First-principles data

Te₂P₂S [R3̄m], on the lattice of Te2As2S | HISS+SOC | calculated E_g^dir 1.162 eV
ordered In₁.₂₅Ga₀.₂₅Al₀.₅O₃ [P1], +3% biaxial strain in the (100) plane, other dimensions held | TM | calculated E_g^dir 1.721 eV
Sn₈Rh₃Ru [P422] | HSE06 | atomic volume 19.4 Å³/atom
BaB₂C₂ [I4/mcm] | r2SCAN | atomic volume 13.3 Å³/atom
InAl4N5 [I-4m2] | MACE-MPA-0 (machine-learned potential) | incompressibility 188 GPa
GaPt₅P [P4/mmm], -4.5% uniaxial strain along [110] | SevenNet-l3i5 (machine-learned potential) | atomic volume 15.3 Å³/atom
ordered Mg₀.₇₅Zn₀.₂₅O [Pm3̄m], at 15 GPa | HSE06 | atomic volume 8.8 Å³/atom
BaCdOPo [P63mc] | HSE06 | calculated band gap 1.52 eV
SnReS3Se [P3m1] | r2SCAN | mean density of states in a window of roughly ±0.2 eV centred on E_F 0.369 states/eV per atom
PbSn₂SiO₈ [C2/m], on the lattice of Sn2GeSiO8 | mTASK | calculated band gap 2.68 eV
ordered Cd₀.₅Hg₀.₅O [R3̄m] | HSE06 | heat of formation -0.70 eV per atom
AuCaAs [P6̄m2] | GW (G₀W₀@PBE) | calculated band gap 0.00 eV
W₃Ta [Immm], -1% biaxial strain in the (001) plane | PBEsol (remark: without LO-TO splitting) | top zone-centre optical mode 225 cm^-1
ordered Hf₀.₅Ti₁.₅MoPt [I4mm] | r2SCAN | heat of formation -0.65 eV per atom
AgCs₃Te [P6₃/m] | PBEsol | elastic constant C44 4.43 GPa | Poisson's ratio (Hill) 0.369 | polycrystalline P-wave velocity 1.950 km/s | transverse acoustic velocity v_T in polycrystalline form 0.888 km/s | θ_D from elastic constants 82.95 K
cobalt distannide [I4/mcm] | HSE06 | mean density of states in a window of roughly ±0.2 eV centred on E_F 0.316 states/eV per atom
NaCl-type hafnium carbide, +1.5% uniaxial strain along [110] | HSE06 | calculated band gap 0.00 eV
Ag2CO3 [P21/m] | PBEsol | atomic volume 12.3 Å³/atom; vs experiment: volume = 12.57 Å³/atom (diffraction)
ordered K₀.₄Na₀.₆H [C2/m] | PBEsol | direction-averaged hole mass m_h (harmonic mean) 2.022 m_0 | VRH shear modulus G 14.01 GPa | polycrystalline Young's modulus (Hill) 33.60 GPa | Poisson's ratio (Hill) 0.199 | polycrystalline P-wave velocity 5.014 km/s
NiSrSiGe₂ [Fmm2] | r2SCAN | atomic volume 18.3 Å³/atom
MgBa₂ [I4/mmm] | PET-MAD-S 1.6 (machine-learned potential) | heat of formation -0.04 eV per atom
NiMgZn5 [P4/mmm] | PBEsol | calculated band gap 0.00 eV
ordered W₀.₆Mo₀.₄C [P6̄m2] | PBEsol+DMFT | largest long-lived d-shell local moment in the paramagnetic state 0.017 μ_B | maximum short-time (τ = 0) d-shell moment 1.703 μ_B | quasiparticle mass enhancement 1/Z 1.025
GaCuNi₂ [P4/mmm] | r2SCAN (remark: without LO-TO splitting) | top zone-centre optical mode 277 cm^-1
PbGe8C [R3m] | PBEsol (remark: without LO-TO splitting) | top zone-centre optical mode 597 cm^-1
AlIrTa [I4mm] | rev-vdW-DF2 | atomic volume 15.3 Å³/atom
SnPb₇Se₈ [Fm3̄m] | PET-OMat-S (machine-learned potential) | heat of formation -0.55 eV per atom
In₃Na [I4/mmm] | r2SCAN | heat of formation -0.14 eV per atom
Zr₃HfSc [Cm], +2.4% biaxial strain in the (001) plane | vdW-DF2 | calculated band gap 0.00 eV
MgTe [Fm-3m] | LDA | atomic volume 25.4 Å³/atom; vs experiment: MgTe (P63mc): volume = 32.42 Å³/atom (diffraction)
HfCaN₂ [I4₁/amd] | r2SCAN | ρ_calc 7.948 g cm⁻³ | mean nearest-neighbour (NN) spacing 2.220 Å | cell parameter a 4.655 Å | c 9.511 Å | average distance from the Ca site to its 6 nearest neighbors 2.415 Å
LiYSTe [R3̄m] | BEEF-vdW | calculated band gap 2.04 eV